Computed values

Compound  Space group  System  Method  Remark  Result  experiment
Ti$_{5}$Pd  P4/mmm, No. 123  neutral titanium antisite on the palladium site, 24-atom cell  r2SCAN meta-GGA  -  density of states within about 0.4 eV of the Fermi energy 1.409 states/eV per atom  -
HfTa$_{2}$AlC$_{2}$  P6$_{3}$/mmc, No. 194  -  HSE06 hybrid DFT  -  density of states within about 0.4 eV of the Fermi energy 0.236 states/eV per atom  -
TiMoC2  R3m  Si substituting for C (site 2 of 2), 7.14% Si  vdW-DF-C09  -  density of states within about 0.4 eV of the Fermi energy 0.147 states/eV per atom  -
monoclinic InTaO$_{4}$  -  zinc replacing indium, 25% Zn  DD-RSH-CAM  doubtful: the run may have ended in a false, metastable or unconverged electronic or spin state  calculated width of the largest electronic gap close to E$_{F}$ 5.274 eV; calculated energy gap between occupied and unoccupied states 0.000 eV  -
Nb2IrAl3  -  (10-10) film, about 9 Å thick (on the ordered crystal's own axes), with Co for the outermost Al  HISS  -  calculated E$_{gap}$ 0.00 eV  -
TaPd$_{3}$  Pmmn, No. 59  (001) surface plane, 14.5 Å film  EAM (force field)  -  surface energy σ 1.34 J/m2  -
Ni$_{3}$Te$_{2}$Se$_{4}$  C2/m, No. 12  (110) surface plane, 14.4 Å film  r2SCAN meta-GGA  -  E$_{vac}$ − E$_{F}$ 5.32 eV  -
TbNiBC  P4/nmm  Co substituting for Ni, 1 in 8  DFT (PBEsol)  -  cell parameter a 3.507 Å; lattice parameter c 7.463 Å; doped-site bond distance d$_{avg}$, averaged over the 4 nearest neighbours 2.030 Å; volume change per atom -0.192 %  -
Ag2SnBiTe4  P2/m  neutral Ag-on-Sn antisite, 32-atom cell, from the pure elements  r2SCAN meta-GGA  -  defect formation enthalpy ΔH$_{f}$ 0.86 eV  -
NiCu  -  (001) film, about 12 Å thick, with Mn for the outermost Cu  mBEEF  -  E$_{vac}$ − E$_{F}$ 4.50 eV  -
V3S4  P63/m  N substituting for S (4-fold site), 1 in 16  r2SCAN+D3(BJ)-ATM  doubtful: it includes the strain energy of another functional's geometry  substitutional energy 1.28 eV  -
CsLiSeO$_{4}$  F-43m, No. 216  -  r2SCAN+rVV10  -  calculated width of the largest electronic gap close to E$_{F}$ 4.882 eV; calculated energy gap between occupied and unoccupied states 4.882 eV  -
La$_{3}$Ru  Pnma, No. 62  gold replacing ruthenium, 1 in 8  r2SCAN meta-GGA  -  substitutional energy -0.83 eV  -
Ir$_{2}$CoGe$_{4}$  C2/m, No. 12  (001) surface plane, 11.1 Å film  DFT (PBEsol)  -  surface energy σ 1.51 J/m2  -
Pt$_{2}$Ni$_{5}$  C2/m, No. 12  (001) surface plane, 11.3 Å film  r2SCAN meta-GGA  -  magnetic moment 0.69 μ_B/atom  -
PdPt$_{3}$Se$_{8}$  R-3, No. 148  -  MACE-MPA-0 (machine-learned potential)  -  shear modulus (VRH average) 29.13 GPa; Young's modulus (Voigt–Reuss–Hill average) 78.75 GPa; highest Gamma-point phonon wavenumber of the calculated cell 180.4 cm^-1; enthalpy of mixing ΔH$_{mix}$ from the Pbca end members PdSe$_{2}$ and PtSe$_{2}$ -2.004 meV/atom; Voigt-Reuss-Hill Poisson ratio ν$_{VRH}$ 0.351; longitudinal sound speed in the polycrystalline material 3.729 km s⁻¹  -
Ba$_{2}$PtCuSb$_{2}$  P-6m2, No. 187  tin replacing antimony (next to 3 Pt), 1 in 8  HSE06 hybrid DFT  -  density of states within about 0.4 eV of the Fermi energy 0.304 states/eV per atom  -
LiSr$_{3}$Ru$_{2}$O$_{9}$  P-3, No. 147  neutral strontium vacancy (site 1 of 2), 45-atom cell, from the pure elements  r2SCAN+SOC  doubtful: it includes the strain energy of another functional's geometry  defect formation enthalpy ΔH$_{f}$ 7.41 eV  -
La$_{5}$Ni$_{5}$Cu$_{2}$  C2/m, No. 12  calcium replacing lanthanum (11-fold site), 1 in 15  r2SCAN meta-GGA  -  substitutional energy 0.52 eV  -
ordered CdS$_{0.5}$Te$_{0.5}$  Pmc2$_{1}$, No. 26  -  DFT (PBEsol)  -  atomic volume 29.1 Å³/atom  -
CrPdAs  Pnma  (010) surface, 7.5 Å film  r2SCAN meta-GGA  -  surface energy σ 1.23 J/m2  -
Nb3B4  Immm  -  r2SCAN meta-GGA  -  atomic volume 10.5 Å³/atom  volume = 10.97 Å³/atom (diffraction)
NdO$_{2}$  C2/m, No. 12  -  r2SCAN meta-GGA  -  atomic volume 14.3 Å³/atom  -
Y$_{4}$Al$_{3}$GaO$_{12}$  P-1, No. 2  -  r2SCAN meta-GGA  doubtful  hole effective mass m$_{h}$* harmonically averaged over directions 1.167 mₑ  -